Calculations on Cs2VI3F (Immm) (+2% axial strain in the [010] direction) with HSE06 yield a calculated bandgap of 2.85 eV.
Calculations on AuPd2Zn (P4/mmm) with HISS (remark: doubtful: it relaxed to a cell whose proportions differ from the given one's by over 8%) yield a calculated bandgap of 0.00 eV.
With GW (G0W0 from r2SCAN), we obtain for SnPtS2Se2 (Imm2) a calculated bandgap of 1.29 eV.
With GW (G0W0 from r2SCAN), we obtain for ordered In0.5Ga0.5P0.25As0.75 (P3m1) a calculated bandgap of 0.54 eV.
Calculations on ordered ZnSe0.25S0.5Te0.25 (Cm) (+3.6% axial strain in the [100] direction) with DD-RSH-CAM yield a calculated bandgap of 1.92 eV.
With SG4, we obtain for MgCdTe2 (P-4m2) (-1.2% biaxial strain in the (001) plane) a calculated bandgap of 1.47 eV.
With PBEsol, we obtain for ordered BaTeSe0.5S0.5 (P1) a calculated bandgap of 0.16 eV.
Calculations on the titanium oxide TiO2 (Fd-3m) with evGW0@r2SCAN yield a calculated bandgap of 6.42 eV. When TiO2 (anatase, I41/amd) is measured, the band gap is 3.2 eV.
With HSE06, we obtain for the Hf-Au compound Hf2Au3 (P4/nmm) (keeping the Ti2Au3 lattice) a calculated bandgap of 0.00 eV.
With v2-sregTM, we obtain for TmBi2O4Br (P4/mmm) (+1.5% equibiaxial strain in (001)) a calculated bandgap of 0.00 eV.
With SCAN0, we obtain for the rubidium zinc antimonide RbZnSb (P-6m2) (keeping the KZnSb lattice) a calculated bandgap of 1.92 eV.
Calculations on Pd2GeO6 (C2/m) with HSE06 yield a calculated bandgap of 2.84 eV.
With GW (G0W0 from r2SCAN), we obtain for shcherbinaite (V2O5) (+4.5% [010] uniaxial strain, lateral dimensions fixed) a calculated bandgap of 3.52 eV. When unstrained V2O5 (layered bulk V2O5, Pmmn) is measured, the optical gap is 2.35 eV (optical measurement from earlier literature).
Calculations on ordered In0.5Al0.5P (P3m1) with HSE06 yield a calculated bandgap of 2.20 eV. When In0.5Al0.5P (alloy, F-43m) is measured, the smallest direct gap is 2.61 eV (film, 6e+17 carriers per cm³, p-type cladding layer in laser structure, photoreflectance).
With HSE06, we obtain for ordered MgSiP1.5As0.5 (C2) a calculated bandgap of 1.95 eV.
With DD-RSH-CAM, we obtain for BiSeBr (P6_3mc) a calculated bandgap of 2.19 eV. In experiments on BiSeBr (Pnma), the optical gap is 1.5 eV (light polarised E parallel to c).
Calculations on CdZn4Se4Te (R3m) (-0.8% biaxial strain in the (11-20) plane) with rVV10 yield a calculated bandgap of 0.00 eV.
Calculations on zircon-type ScVO4 with HSE06 yield a calculated bandgap of 4.23 eV. Measurements on ScVO4 (I41/amd) find an optical gap of 3.49 eV (77 K, lowest band of the luminescence excitation spectrum).
With HSE06, we obtain for Sc2GaAlN4 (P2/m) (-1% uniaxial strain along [100]) a calculated bandgap of 2.23 eV.
Calculations on the titanium zinc antimonide TiZn2Sb (P4/mmm) with HSE06 yield a calculated bandgap of 0.00 eV.
With RS-DDH, we obtain for cubic KTaO3 (initialized in Pm-3m symmetry) a calculated bandgap of 3.90 eV. When it is measured, the band gap is 3.6 eV (perovskite).
Calculations on TiCu4Al3 (I4/mmm) with r2SCAN yield a calculated bandgap of 0.00 eV.
With evGW@r2SCAN, we obtain for Mo2Se3Te (P-6m2) a calculated bandgap of 1.15 eV. Experiment gives Mo2Se3Te (alloy, P63/mmc) an optical gap of 1.42 eV (1 layer, photoluminescence peak).
With M05-2X, we obtain for the rubidium palladium hydride Rb2PdH6 (Fm-3m) (-1.6% axial strain in the [110] direction) a calculated bandgap of 6.62 eV.